* Cu2AgNi (No. 11), (010) biaxial strain, ε = -3%: PET-MAD-S 1.6 (machine-learned potential) volume 12 Å³/atom
* BiZnCuS4 (No. 82), P = 0.5 GPa: r2SCAN theoretical band gap 0.0 eV
* Al3GaZn2O8 (No. 8), [010] axis strained by +3%, remaining dimensions unchanged: PBEsol mean electron mass 0.29 m_e
* Cr4Mo4CN7 (No. 156), (0001) biaxial strain, ε = -1%: r2SCAN (remark: doubtful) density of states within about 0.4 eV of the Fermi level 0.537 states/eV per atom
* ordered W0.25Mo0.75S2 (No. 25), (010) biaxial strain, ε = +2.4%: HSE06@PBE theoretical band gap 1.1 eV
* Ge2ZrTiO6 (No. 25): PBEsol (remark: doubtful) hole mass (harmonic mean over directions) 0.632 m_e
* MoSeTe (P-6m2), +1% biaxial strain in the (0001) plane: LDA theoretical smallest direct gap 0.515 eV
* Al2Ga3InP2As4 (No. 1), under uniaxial strain of +1% in the [100] direction: GFN1-xTB (tight binding) volume 23 Å³/atom
* CuCo (No. 25): LAK net moment 0.9 μB/atom
* alpha-Cs3Sb2Cl9 (P321), -0.75% biaxial strain in the (11-20) plane: SevenNet-0+D3(BJ) (machine-learned potential) energy relative to the unstrained cell 0.188 meV/atom, mean in-plane stress, positive in tension -0.124 GPa
* Ge2SiC (No. 25), P = 5 GPa: PBE density of states within about 0.4 eV of the Fermi level 0.128 states/eV per atom
* RuCaBaO4 (No. 107): MACE-MPA-0 (machine-learned potential) (remark: without LO-TO splitting) top optical phonon 578 cm-1
* VTaO4 (No. 65), spin-polarized, FM: PBE volume 11 Å³/atom
* ordered InSe0.5S0.5 (No. 12): r2SCAN+rVV10 (remark: doubtful: it includes the strain energy of another functional's geometry) energy relative to the Pm order 2.484 meV/atom
* Co2MoB4 (No. 71), (010) biaxial strain, ε = -3%: PBEsol lattice constant a 2.916 Å, lattice constant b 3.102 Å, lattice constant c 11.99 Å, density 7.869 g/cm³, mean distance to the nearest neighbour 1.876 Å, shortest distance from B to its first shell of neighbours 1.731 Å; vs measured: Co2MoB4 (Immm): a = 3.013, b = 3.072, c = 12.524 Å (single crystal, 293 K, single-crystal X-ray diffraction, on the paper's own axes)
* half-Heusler PtScSb: PBEsol theoretical band gap 0.7 eV
* NiKAs3O9 (No. 188): r2SCAN theoretical gap between filled and empty bands at the mesh's k-points, which can be wider than the band gap (0 if under 0.1 eV) 2.14 eV
* Ni (Fm-3m): PBEsol bulk modulus 231 GPa; vs measured: bulk modulus = 177.3 GPa (fcc)
* NiAs-type MnSb (P63/mmc), +2% biaxial strain in the (0001) plane, other dimensions held: PBE density of states within about 0.2 eV of the Fermi level 0.559 states/eV per atom, spin polarisation near the Fermi level 2.11 %, largest spin moment on one atom 3.350 μB, mean in-plane stress, positive in tension 2.571 GPa; vs measured: unstrained MnSb (P63/mmc): ordered moment = 3.3 μB (powder, for Mn, 293 K, form factor extrapolated to H = 0, neutron diffraction)
* Co2OS (No. 187): r2SCAN volume 10 Å³/atom
* Ni3Pd3FeMn (No. 115), under uniaxial strain of +1% in the [110] direction: SevenNet-0 (machine-learned potential) energy relative to the unstrained cell 0.544 meV/atom, uniaxial stress, positive in tension 1.310 GPa
* ordered Mg0.5Zn0.5Se (No. 115), (100) biaxial strain, ε = +0.5%: HSE06@PBE theoretical band gap 2.6 eV
* ordered Ta1.5Nb0.5O5 (No. 6), sheared by +3% between the [100] and [001] axes: PBE mean distance to the nearest neighbour 1.901 Å, shortest distance from O to its first shell of neighbours 1.799 Å, longest distance from O to its first shell of neighbours 2.237 Å
* wurtzite BeTe: RPBE theoretical band gap 2.4 eV; vs measured: BeTe (zincblende, F-43m): band gap = 2.7 eV
* MnNaCs2F6 (No. 225): PBEsol energy of formation -2.7 eV/atom
* gamma-Fe: MACE-MPA-0 (machine-learned potential) (remark: not the ground state) volume 10 Å³/atom; vs measured: volume = 11.89 Å³/atom (diffraction)
* PtCoBaAs2 (No. 119): LDA (remark: not the ground state) density of states within about 0.2 eV of the Fermi level 0.765 states/eV per atom, spin polarisation near the Fermi level 1.18 %, largest spin moment on one atom 0.960 μB
* MoWS2Te2 (No. 8): r2SCAN+D3(BJ) lattice constant a 14.00 Å, lattice constant b 3.360 Å, lattice constant c 5.776 Å, density 7.472 g/cm³, mean distance to the nearest neighbour 2.502 Å, β of the conventional cell 101.5 °
* YGaBN3 (No. 63): LDA (remark: doubtful: it includes the strain energy of another functional's geometry) energy of formation -0.8 eV/atom
* ordered W0.5Mo0.5O3 (No. 74), [001] axis strained by +3.6%, remaining dimensions unchanged: LDA (remark: doubtful: the gap is so narrow that the bands may be crossed or inverted) theoretical band gap 0.1 eV
* ordered Mo0.25W0.75 (No. 225), lattice parameters set to TaW3 values: RPBE (remark: doubtful: the k-mesh, or the interpolation on it, may be too coarse) density of states at the Fermi level 0.550 states/eV per atom, mean Fermi velocity 4.577 10⁵ m/s
* MgI2 (No. 166), (0001) biaxial strain, ε = +1.5%: LDA theoretical band gap 3.0 eV